Simulation summary

Al2NP [P-4m2], -0.8% strain applied along the [100] axis | HSE06 hybrid DFT | computed band-gap energy: 0.0 eV
Cs2NaMoF6 [Fm-3m] | HSE06 hybrid DFT | computed band-gap energy: 4.5 eV
wurtzite GaP [P6_3mc], at a pressure of 0.5 GPa | PBEsol+D4 | computed band-gap energy: 1.4 eV; vs measured: GaP (P63mc): band gap = 2.19 eV (nanostructure, film, 10 K, photoluminescence excitation)
HfRuCoAl [F-43m], using the HfRuIrAl cell parameters | DFT-LDA | computed band-gap energy: 0.0 eV
Cs2Cd2SSe2 [C2/m], (100) in-plane biaxial strain of -2% | TASK | computed band-gap energy: 2.9 eV
Cs2SrOsO6 [Fm-3m] | DD-r²SCANH | computed band-gap energy: 3.0 eV
CuAl2 [P2/m] | GAM | computed band-gap energy: 0.0 eV; vs measured: CuAl2 (CuAl2 type, I4/mcm): band gap = 0 eV (a metal, no gap)
MgScAlO4 [R3m] | HSE06 hybrid DFT | computed band-gap energy: 6.1 eV
KNbO3 [Amm2], (001) in-plane biaxial strain of -2.4% | DD-RSH-CAM | computed band-gap energy: 4.5 eV
Ge2CSi5 [I-4] | GGA-PBEsol (remark: doubtful: the gap is so narrow that the bands may be crossed or inverted) | computed band-gap energy: 0.1 eV
AlB4N5 [I-4] | HSE06 hybrid DFT | computed band-gap energy: 5.4 eV
HfV3P2 [I4mm], -0.75% biaxial strain in the (110) plane | HISS | computed band-gap energy: 0.0 eV